(112̄0) TlBiSeTe surface (R3m, No. 160), 8.7 Å slab | DFT-PBEsol | electron affinity: 3.8 eV
α-SnSe (Pnma), sheet, 2 layers | HSE06@PBE | electron affinity: 3.4 eV; vs measured: SnSe (orthorhombic (GeS-type, Pnma)): electron affinity 4.03 eV ((100) face, photoemission plus optical absorption)
alpha-LiAlO2 (R-3m), (11-20) surface, 7.0 Å film | HSE06@PBE | electron affinity: 2.0 eV
(001) GeSiO₄ surface (C2, No. 5), 12.7 Å slab | DFT-PBEsol | electron affinity: 5.3 eV
(110) 3C-gallium(III) phosphide surface, 15.4 Å slab | DFT-PBEsol | electron affinity: 4.3 eV; vs measured: electron affinity 3.45 eV (single crystal, (110) face, cleaved surface, approximate preliminary value, photoemission)
GeBi₂Te₄ (R3̄m, No. 166), two-dimensional (2D) nanosheet, 1-layer slab | SCAN | electron affinity: 4.2 eV
(110) zinc blende SiGe surface, film thickness: 9.8 Å, termination: H | WC | electron affinity: 3.4 eV
(112̄0) CdSiN₂ surface (R3m, No. 160), 7.9 Å slab | DFT-PBE | electron affinity: 4.6 eV
(112̄0) Pb₂STe surface (R3̄m, No. 166), 4.4 Å slab | DFT-PBE | electron affinity: 3.3 eV
(010) GeSi₅ surface (Imm2, No. 44), film thickness: 11.6 Å, termination: H | DFT-PBE | electron affinity: 3.6 eV
(100) matlockite-type SrFBr surface (P4/nmm, No. 129), 4.2 Å slab | revPBE | electron affinity: 2.0 eV
(110) tetragonal silver thiogallate surface, 8.2 Å slab | DFT-PBE | electron affinity: 4.3 eV